DFT results

GdRu$_2$Zn$_{10}$ in Cmcm / PBE+U / lattice constant a 8.859 Å / lattice constant b 10.66 Å / lattice constant c 8.825 Å
O$_6$RuSnSr$_2$ in P4/mmm / MACE-MPA-0 (machine-learned potential) (remark: not the ground state) / energy of formation -2.09 eV per atom
ScH2 in Fm-3m, on the lattice of TiH2 / r2SCAN / density of states within about 0.2 eV of the Fermi level 0.178 states/eV per atom / mean Fermi velocity 6.943 10⁵ m/s
Mo$_2$SeTe$_3$ in P3m1, +0.5% uniaxial strain along [11-20] / rev-vdW-DF2 / volume 24.1 Å³ per atom
Cd$_2$Zr in I4/mmm, +1.5% biaxial strain in the (001) plane / PBEsol / lattice constant a 3.165 Å / lattice constant c 12.40 Å / density 8.452 g/cm³ / mean distance to the nearest neighbour 3.023 Å / shortest distance from Zr to its first shell of neighbours 3.069 Å / longest distance from Zr to its first shell of neighbours 3.165 Å
Cd$_2$MgSSe$_2$ in Imm2 / GLLB-SC (remark: doubtful) / hole mass (harmonic mean over directions) 0.434 m_e
LaYAl2O6 in P4/mmm, +0.75% shear strain between [110] and [001] / PBE (remark: doubtful) / hole mass (harmonic mean over directions) 0.830 m_e
zinc-blende GeSi, -1.6% biaxial strain in the (110) plane / PBE0@PBE / theoretical smallest direct gap 3.240 eV
SnGe in Pmma, +0.8% uniaxial strain along [100] / LAK (remark: doubtful) / density of states within about 0.2 eV of the Fermi level 0.059 states/eV per atom
CNb$_4$S$_3$ in P3m1 / PET-MAD-S 1.6 (machine-learned potential) / volume 14.8 Å³ per atom
AlSb in F-43m, +2.4% biaxial strain in the (111) plane / PBEsol / mean electron mass 0.16 electron masses [expt.: unstrained AlSb (zincblende, F-43m): electron mass = 0.29 m_e (conductivity)]
1T-Se$_2$Ti / LDA / lowest optical phonon at the zone centre (negative if imaginary) 144.0 cm⁻¹
Cu$_2$GaInO$_4$ in P$\bar{3}$m1 / AM05+U / volume 12.3 Å³ per atom
C$_5$GeSi$_6$ in Cm / PBEsol (remark: doubtful) / density of states within about 0.4 eV of the Fermi level 0.106 states/eV per atom
N$_5$Ti$_3$VZr in I4mm / r2SCAN (remark: doubtful: it includes the strain energy of another functional's geometry) / energy of formation -1.76 eV per atom
K$_6$O$_7$Si$_2$ in P2$_1$/c / PBEsol / volume 16.9 Å³ per atom [expt.: volume = 17.05 Å³/atom (diffraction)]
HfSnO4 in P-3m1 / r2SCAN / volume 29.4 Å³ per atom
AlN$_3$ScY in Imm2, +2.4% biaxial strain in the (001) plane / r2SCAN / volume 12.1 Å³ per atom
Co$_6$TaW in P$\bar{6}$m2 / rSCAN (remark: doubtful: it includes the strain energy of another functional's geometry) / energy of formation 0.01 eV per atom
Zr3MoN4 in Cmmm, on the lattice of Ti3MoN4 / PBEsol / mean distance to the nearest neighbour 2.106 Å / mean distance from the Zr site to its 6 nearest neighbours 2.115 Å
BiSbSe$_3$, isolated sheet / PBE / theoretical band gap 0.65 eV
HfSi$_4$TaTi$_2$ in Pmmm / RPBE / density of states within about 0.2 eV of the Fermi level 0.575 states/eV per atom
Mo3RuCN3 in P3m1 / PBEsol / volume 9.9 Å³ per atom
GaInSSe, isolated sheet / LDA (VWN) / theoretical smallest direct gap 1.175 eV
Ba$_2$O$_6$PbSn in Fm$\bar{3}$m / r2SCAN / volume 15.0 Å³ per atom
chalcopyrite MgN$_2$Si / SCAN (remark: doubtful: the differences between the cells may be largely numerical noise or rounding) / mean electron mass 0.42 electron masses
Ge$_3$Si$_2$Sn in Imm2, -2.4% biaxial strain in the (001) plane / PBE / energy relative to the unstrained cell 11.06 meV/atom / mean in-plane stress, positive in tension -3.130 GPa
ITe, isolated sheet, -1.5% biaxial strain in its plane / PBE+D3 / hole mass (harmonic mean over directions) 1.243 m_e
SnS2, sheet, -1.6% uniaxial strain along a shortest lattice vector / PBE / theoretical band gap 1.45 eV
BiFeO$_3$ in R3c / PBEsol (remark: not the ground state) / density of states within about 0.2 eV of the Fermi level 0.604 states/eV per atom / spin polarisation near the Fermi level -64.13 % / largest spin moment on one atom 2.791 μB [expt.: ordered moment = 3.9 μB (for Fe, give or take 0.2, including the spin that spreads onto neighbouring oxygen, at 5 K, by inelastic neutron scattering, on a single crystal)]
K$_2$NbO$_6$Ta in P4/mmm, at 5 GPa / HSE06@PBE / theoretical band gap 3.48 eV [expt.: KTa0.5Nb0.5O3 (alloy) at ambient pressure: band gap = 3.6 eV]
N$_6$Ti$_5$Zr in C2/m, -2% biaxial strain in the (001) plane / PBE / lattice constant a 15.52 Å / lattice constant b 2.990 Å / lattice constant c 5.342 Å / density 5.884 g/cm³ / mean distance to the nearest neighbour 2.100 Å / shortest distance from N to its first shell of neighbours 2.075 Å